{"formula": "ordered Sn0.5Si2.5C", "sg": "Amm2, #38", "xc": "rSCAN", "volume per atom [Å³/atom]": 15.8}
{"formula": "CoP", "sg": "I41md, #109", "xc": "DFT (PBEsol)", "volume per atom [Å³/atom]": 11.5, "measured": "CoP (Pnma): volume = 11.66 Å³/atom (diffraction)"}
{"formula": "MgTiCu2", "sg": "Fm-3m, #225", "xc": "revTPSS", "volume per atom [Å³/atom]": 14.3}
{"formula": "InGaAlAs3", "sg": "Cm, #8", "xc": "AM05", "volume per atom [Å³/atom]": 24.6}
{"formula": "Fe3Ga", "sg": "Immm, #71", "xc": "DFT (r2SCAN)", "volume per atom [Å³/atom]": 12.2, "measured": "Fe3Ga (Pm-3m): volume = 12.67 Å³/atom (diffraction)"}
{"formula": "Cu3TaS2Te2", "sg": "Cmm2, #35", "case": "pressure: 4 GPa", "xc": "CHGNet 0.3.0 (machine-learned potential)", "remark": "doubtful: it relaxed to a cell whose proportions differ from the given one's by over 8%", "volume per atom [Å³/atom]": 20.9}
{"formula": "Ag2InGaSe2Te2", "sg": "C2, #5", "xc": "hybrid DFT (HSE06)", "volume per atom [Å³/atom]": 29.5}
{"formula": "CdTl2Cl2", "sg": "I4/mmm", "xc": "DFT (PBEsol)", "volume per atom [Å³/atom]": 34.0}
{"formula": "Al3As2Sb", "sg": "I-4m2", "case": "-3% biaxial strain in the (001) plane", "xc": "PET-OMat-S (machine-learned potential)", "volume per atom [Å³/atom]": 24.8}
{"formula": "1T-PtSe2", "sg": "P-3m1", "xc": "DFT-LDA", "volume per atom [Å³/atom]": 20.1, "measured": "volume = 20.18 Å³/atom (diffraction)"}
{"formula": "TiPt6Pd", "sg": "P4/mmm, #123", "xc": "EAM (force field)", "volume per atom [Å³/atom]": 15.2}
{"formula": "ordered Al0.5Ga0.5N", "sg": "R3m, #160", "xc": "r²SCAN-L", "volume per atom [Å³/atom]": 10.9}
{"formula": "beta-Ga2O3", "case": "uniaxial [100] strain of -0.8%", "xc": "GFN1-xTB (tight binding)", "volume per atom [Å³/atom]": 11.2, "measured": "unstrained Ga2O3 (C2/m): volume = 10.44 Å³/atom (273 K, diffraction)"}
{"formula": "NbTi3C2Si2", "sg": "Pmm2, #25", "xc": "SOGGA", "volume per atom [Å³/atom]": 13.4}
{"formula": "rock-salt BaO", "sg": "Fm-3m, #225", "case": "pressure: 4 GPa", "xc": "DFT-LDA", "volume per atom [Å³/atom]": 19.2}
{"formula": "SrIn2Se4", "sg": "I422, #97", "xc": "PET-OMat-S (machine-learned potential)", "volume per atom [Å³/atom]": 30.3}